Calculated properties

r²SCAN predicts that Pb8Si7C [R3m] has a volume of 28 Å³ per atom.

GGA-PBEsol predicts that LiScNiSi [F-43m] has a volume of 13 Å³ per atom.

In experiments on ZnS (10-layer polytype, P63mc), the volume is 19.76 Å³/atom (diffraction). Stillinger-Weber (force field) predicts that 9R-ZnS [R3m] has a volume of 20 Å³ per atom.

r²SCAN predicts that tetragonal ZnMgO2 [No. 129] (at 1.5 GPa) has a volume of 9 Å³ per atom.

r²SCAN gives tetragonal Pt2RuNb [No. 123] a volume of 15 Å³ per atom.

GGA-PBEsol gives tetragonal AgCu3Mg4Ba4 [No. 107] a volume of 29 Å³ per atom.

r²SCAN predicts that cubic Cu2Rh [No. 227] has a volume of 12 Å³ per atom.

BEEF-vdW gives trigonal Al2Hg2CaBa [No. 164] a volume of 28 Å³ per atom.